{"formula": "GeF2", "sg": "P4/nmm", "xc": "PBEsol", "V/N [Å^3/atom]": 12.3, "observed": "GeF2 (P212121): volume = 16.73 Å³/atom (diffraction)"}
{"formula": "C14H24N2NiO15P4", "sg": "C2/c, no. 15", "case": "at 1.5 GPa", "xc": "PBEsol+DMFT", "maximum long-time d-shell magnetic moment in the paramagnetic phase [μ_B]": 1.837, "maximum instantaneous local moment of a d shell [μ_B]": 1.884}